Computed values

At the DFT (r2SCAN) level, tetragonal YCu2Ni2In [#115] shows an atomic volume of 15 Å3/atom.
At the DFT (r2SCAN) level, hexagonal Sc6RuSe2 [#189] shows an atomic volume of 20 Å3/atom.
At the PET-OMat-S (machine-learned potential) level, tetragonal Ni6AlTe2 [#107] (-1.5% uniaxial strain parallel to [001]) shows an atomic volume of 15 Å3/atom.
According to PET-OMat-S (machine-learned potential), SrNiCuAu [Pm] has an atomic volume of 21 Å3/atom.
According to DFT (r2SCAN), Zn4InAlO7 [P63/mmc] (-0.8% uniaxial strain along [1-100]) has an atomic volume of 12 Å3/atom.
At the hybrid DFT (HSE06) level, tetragonal MoFeGa [#107] (remark: doubtful) shows an atomic volume of 13 Å3/atom.
According to DFT-LDA, triclinic AuAlBrI3 [#1] has an atomic volume of 34 Å3/atom.
According to r2SCAN+D3(BJ)-ATM+SOC, hexagonal Pd2InTe [#187] has an atomic volume of 20 Å3/atom.
At the MACE-MPA-0 (machine-learned potential) level, tetragonal CdB2O4 [#87] (-3.6% uniaxial strain parallel to [001]) shows an atomic volume of 11 Å3/atom.
At the PET-OMat-S (machine-learned potential) level, orthorhombic HfZr2N [#71] (+1.5% (001) biaxial strain) shows an atomic volume of 18 Å3/atom.
According to LDA+U, cubic Lu2Ni2O7 [#227] has an atomic volume of 10 Å3/atom.
According to DFT (PBEsol), L12 VCo3 (+2% (111) biaxial strain) has an atomic volume of 11 Å3/atom. In the lab, unstrained VCo3 (P6/mmm) shows a volume of 11.21 Å³/atom (diffraction).
According to rev-vdW-DF2, ICl3 [P-1] has an atomic volume of 30 Å3/atom. Experimentally, ICl3 (P-1) has a volume of 29.24 Å³/atom (123 K, diffraction).
According to BEEF-vdW, rhombohedral Au2CuGe4 [#166] has an atomic volume of 20 Å3/atom.
At the hybrid DFT (HSE06) level, orthorhombic Cu2Au3Sb [#65] shows an atomic volume of 17 Å3/atom.
According to MACE-MPA-0 (machine-learned potential), tetragonal CrPt2In [#123] has an atomic volume of 16 Å3/atom.